Simulation summary

ScAuGa in P63mc by LAK -> theoretical Eg 0.00 eV
SnSi3O8 in Cmmm, Cmmm ordering by PBE+D3 -> theoretical Eg 2.89 eV
ScCdInO4 in R3m by LDA -> C13 106.8 GPa, C33 253.8 GPa, C44 26.68 GPa, Poisson's ratio (Hill) 0.390, polycrystalline longitudinal sound velocity 5.905 km/s, S-wave velocity of the polycrystalline material 2.507 km/s
α-cristobalite SiO2 in P41212, -1.5% biaxial strain in the (001) plane by LDA -> ε∞ (isotropic average) 2.317, static refractive index n(0) averaged over directions 1.522, birefringence n∥ − n⊥ relative to the optic axis -0.001; vs expt.: unstrained SiO2 (P41212): electronic permittivity 2.2 (along c); unstrained SiO2 (α-cristobalite, P41212): refractive index 1.484 (at 589.2 nm); unstrained SiO2 (β-cristobalite (low), P41212): size of the birefringence 0.003 (at 589 nm)
Sn2Ge3Si7 in P3m1 by r²SCAN -> V/N 22.9 Å³/atom
Ge2SbGaTe5 in P3m1, biaxially strained by -2% in the (0001) plane by PBE+rVV10L -> V/N 27.8 Å³/atom
GeNiSi in F-43m, lattice parameters set to PtNiSi values by PBE -> density of states N(E) averaged over approximately EF ± 0.2 eV 0.344 states/eV per atom, mean Fermi speed 7.733 10⁵ m/s, highest spin moment of any atom 0.000 Bohr magnetons
ZrRuN2 in R-3m, -3% axial strain in the [11-20] direction by PBEsol -> lowest Γ-point phonon frequency excluding acoustic modes (imaginary reported as negative) 75.89 cm-1
NaAg3Li4S4 in P-43m by LDA -> theoretical direct band gap 0.991 eV
half-Heusler TiPtGe in F-43m, -0.5% biaxial strain in the (111) plane by r²SCAN -> theoretical direct band gap 1.976 eV
fcc antimony by rSCAN -> density of states N(E) averaged over approximately EF ± 0.2 eV 0.690 states/eV per atom, mean Fermi speed 14.04 10⁵ m/s
TaW6 in Fmmm, biaxially strained by +2% in the (010) plane by EAM (force field) -> strain energy 19.49 meV atom⁻¹, mean in-plane normal stress in the tension-positive convention 9.307 GPa
Nb2Ru4CuAl3 in Amm2, biaxially strained by +1.6% in the (010) plane by r²SCAN -> cell parameter a 3.138 Å, unit cell dimension b 4.210 Å, length of lattice vector c 22.04 Å, density ρ 8.379 g/cc, mean nearest-neighbour (NN) spacing 2.610 Å, longest center-to-vertex distance in the Ru coordination polyhedron 3.139 Å
Nb2WMo3 in Cmm2 by SevenNet-l3i5 (machine-learned potential) -> incompressibility 242 GPa
BaCuRuAs2 in I-4m2, biaxially strained by +0.5% in the (001) plane by r²SCAN -> V/N 21.4 Å³/atom
BaAl2ZrO6 in P4/mmm by PBEsol -> CBM effective mass 0.59 mₑ